DFT results

According to r2SCAN meta-GGA, Ga2AlP2Sb (Fmmm) has a V/N of 19.1 Å³/atom. At the HSE06 hybrid DFT level, rhombohedral Na3LaCl6 (R-3, No. 148) shows a V/N of 28.9 Å³/atom. According to PET-OMat-S (machine-learned potential), rhombohedral YGaSe2 (R-3m, No. 166) has a V/N of 26.9 Å³/atom. According to r2SCAN meta-GGA, tetragonal Nb8Ru (I4/mmm, No. 139) has a V/N of 17.4 Å³/atom. At the DFT (PBEsol) level, trigonal Fe5Si (P-3m1, No. 164) shows a V/N of 10.7 Å³/atom. According to HSE06 hybrid DFT, Sr4MgZnSb2As2 (Cm) has a V/N of 30.6 Å³/atom. According to DFT (PBEsol), ZrPdSi (P-62m) has a V/N of 16.1 Å³/atom. At the DFT (PBEsol) level, Ni6Ga2N (Fm-3m) shows a V/N of 10.6 Å³/atom. According to SevenNet-0 (machine-learned potential), monoclinic PdNiSi2 (P2_1/m, No. 11) has a V/N of 13.7 Å³/atom. According to r2SCAN meta-GGA, cubic magnesium sulfide (F-43m, No. 216) has a V/N of 22.7 Å³/atom. Experiment gives MgS (Fm-3m) a volume of 17.61 Å³/atom (diffraction). According to DFT (PBEsol), Au3Ag6In2 (C2/m) has a V/N of 17.5 Å³/atom. According to r2SCAN meta-GGA, tetragonal In4GeS3 (I4/mmm, No. 139) has a V/N of 22.1 Å³/atom. According to DFT (PBEsol), tetragonal Ag2TlInS4 (I-4, No. 82) has a V/N of 24.4 Å³/atom. According to SevenNet-0 (machine-learned potential), AlP (P42/mnm) has a V/N of 21.3 Å³/atom. According to r2SCAN meta-GGA, rhombohedral KIrSe2 (R-3m, No. 166) has a V/N of 22.9 Å³/atom. According to r²SCAN+rVV10, La2CoIr3 (R-3m) has a V/N of 18.0 Å³/atom. At the PBEsol+D3(BJ)-ATM level, orthorhombic LaNpAu4Ge4 (Cmmm, No. 65) shows a V/N of 19.0 Å³/atom. According to rev-vdW-DF2, orthorhombic Pb6Te3Se2S (Pmm2, No. 25) has a V/N of 31.4 Å³/atom. At the PET-OMAD-S (machine-learned potential) level, monoclinic Sc2W2C3 (C2/m, No. 12) shows a V/N of 12.5 Å³/atom. At the DFT (PBEsol) level, tetragonal LaCrCl5F (I4mm, No. 107) shows a V/N of 29.3 Å³/atom. According to MACE-MPA-0 (machine-learned potential), BaTa2O6 (C2/m) has a V/N of 16.1 Å³/atom. At the PET-OMat-S (machine-learned potential) level, hexagonal AuZn5 (P-62m, No. 189) shows a V/N of 15.3 Å³/atom. According to r2SCAN meta-GGA, tetragonal Cs2TaBr4I2 (I4/mmm, No. 139) (remark: doubtful: two programs disagree under PBEsol) has a V/N of 38.7 Å³/atom. At the r2SCAN meta-GGA level, monoclinic Ti3VC2N2 (C2/m, No. 12) shows a V/N of 9.5 Å³/atom.